First-principles data

Calculations on 6H-Ba3ZnSb2O9 with r²SCAN+D4 yield a formation energy from the elements of -2.37 eV/atom.

With r²SCANh, we obtain for BaSm2Ti4O12 (space group Pm, no. 6) (remark: 4f levels left out) a calculated band gap of 3.54 eV.

With rev-vdW-DF2, we obtain for perovskite SmCrO3 a volume per atom of 11.3 Å3/atom. In the lab, SmCrO3 (Pm-3m) shows a volume of 11.50 Å³/atom (diffraction).

Calculations on rhombohedral Sb2Te3 (space group R-3m) with PET-OMAD, harmonic, on a structure that the potential relaxed and DFT didn't (remark: without LO-TO splitting) yield a highest optical phonon frequency at Γ of 156 cm-1. When it is measured, the highest zone-centre phonon is 165 cm⁻¹ (rhombohedral, Raman spectroscopy).